Calculated properties

Experiment gives CuTaN2 (delafossite, R-3m) a band gap of 1.5 eV (powder, diffuse reflectance). Within DFT-r2SCAN, CuTaN2 (P2_1/m, no. 11) is found to have a computed E_gap of 1.27 eV.
Within DFT-PBEsol, Mg2Ti4C3O3 (P-3m1, no. 164) is found to have a formation energy from the elements of -1.84 eV atom⁻¹.